First-principles data

| crystal | symmetry | case | method | remark | result | measured |
|---|---|---|---|---|---|---|
| Pb2SSe | Pm | neutral Pb vacancy (site 1 of 6), 24-atom cell | TASK | - | calculated maximum bandgap in the neighbourhood of the Fermi energy 1.371 eV; calculated gap between the highest occupied and lowest unoccupied levels 0.000 eV | undoped PbS0.5Se0.5 (alloy, Fm-3m): band gap = 0.33 eV (300 K) |
| Ca2ZnNSb | P21/m | - | GGA-PBEsol | - | ΔEf -0.83 eV/atom | - |
| Al2Ga3InAs2Sb4 | P1, no. 1 | - | r²SCAN | - | optical absorption threshold at 10 per micron 1.815 eV; power reflection coefficient at 589 nm 41.22 %; real refractive index (589 nm) 4.365; extinction coefficient at 589 nm 0.958; real refractive index (193 nm) 0.942; extinction coefficient at 193 nm 2.454 | - |
| ordered In0.25Ga0.75P0.75As0.25 | Pm, no. 6 | neutral P antisite on the In site, supercell size: 32 atoms | r²SCAN | - | mean radial displacement of the defect's first coordination shell (positive outward) -0.088 Å; maximum displacement of a host atom from its unrelaxed position 0.255 Å | - |
| Fr2PoCl4Br2 | I4/mmm, no. 139 | neutral Po-site vacancy, supercell size: 36 atoms | TASK | doubtful: the cell's symmetry or starting geometry may have kept it from a lower structure | net magnetic moment of the simulation cell (spin only) 1.994 μB; largest local magnetic moment (spin contribution) 0.304 μB | - |
| TiCa4N4 | P-1, no. 2 | Ta on the Ti site, 1 of 4 replaced | MACE-MPA-0+D3(BJ) (machine-learned potential) | - | ΔE_sub -0.23 eV | - |
| Cu2ThBa2Se5(010) surface | C2/m, no. 12 | 6.3 Å slab | r²SCAN | - | CBM depth below vacuum 3.35 eV | - |
| ordered In0.875Ga0.125As0.75Sb0.25 | Pm, no. 6 | Hg on the In site (site 4 of 7), dopant: Hg, 14.3% | GGA-PBEsol | - | calculated gap between the highest occupied and lowest unoccupied levels 0.000 eV | - |
| ordered Al0.5Ga0.5P0.5Sb0.5 | Pm, no. 6 | - | GGA-PBEsol | - | volume per atom 24.2 Å³ per atom | - |
| Ag2GeTe3(010) surface | Cmc21, no. 36 | 3.8 Å slab | r²SCAN | - | VBM depth below vacuum 5.21 eV | - |
| CsK2At3 | P-3m1 | - | PET-MAD-S 1.6+D3(BJ) (machine-learned potential) | - | ΔEf -1.57 eV/atom | - |
| BiNiZr | F-43m, no. 216 | Pt on the Ni site, 1 of 8 replaced | BEEF-vdW | - | ΔE_sub -0.54 eV | - |
| Zr3Hf2YN6 | P-1, no. 2 | neutral Zr antisite on the Hf site, supercell size: 36 atoms | GGA-PBEsol | - | mean density of states in a window of roughly ±0.4 eV centred on EF 0.298 states/eV per atom | - |
| VCr | Fd-3m | (111) surface, 10.0 Å film | SevenNet-0 (machine-learned potential) | - | surface energy γ 3.05 J m⁻² | - |
| Co4LaCaP4(101) surface | P4/mmm, no. 123 | 7.1 Å slab | GGA-PBEsol | - | magnetic moment 0.00 μB per atom | - |
| VCsN2 | Fd-3m, no. 227 | - | optB86b-vdW | - | volume per atom 18.2 Å³ per atom | - |
| Cu9Ag2Ca | C2/m, no. 12 | neutral Cu-site vacancy (site 2 of 3), supercell size: 36 atoms | HSE | - | mean density of states in a window of roughly ±0.4 eV centred on EF 0.256 states/eV per atom | - |
| Al8Pd6PtAgSr4 | I-42m, no. 121 | - | r²SCAN | - | ΔEf -0.75 eV/atom | - |
| MnPt2Ni9 | - | (0001) film, about 12 Å thick ({111} on the underlying cubic axes), with Pd for the outermost Ni | GGA-PBEsol | - | mean nearest-neighbour (NN) spacing 2.512 Å; height difference Δz between the highest and lowest atoms 10.64 Å; nearest-neighbour separation between a substitutional atom and the host film 2.532 Å | - |
| Cu2TeBr6 | R-3, no. 148 | neutral Cu-site vacancy, 36-atom supercell, elemental reference states | r2SCAN+D4 | - | defect formation energy 0.36 eV | - |
| Cs3ReO4 | Imm2 | - | HSE | - | calculated gap between the highest occupied and lowest unoccupied levels 2.982 eV | - |
| Al2AuZr2 | C2/m, no. 12 | - | r²SCAN | - | ΔEf -0.62 eV/atom | - |
| NiCoBaP2(100) surface | I-4m2, no. 119 | 3.8 Å slab | PBEsol+DMFT | - | largest local d moment surviving at long times in the paramagnet 0.413 μB; maximum instantaneous local moment of a d shell 1.409 μB; quasiparticle mass renormalization 1.444 | - |
| TlRbS(110) surface | C2/m, no. 12 | 4.2 Å slab | GW (G0W0@r2SCAN) | - | calculated bandgap energy 4.39 eV | - |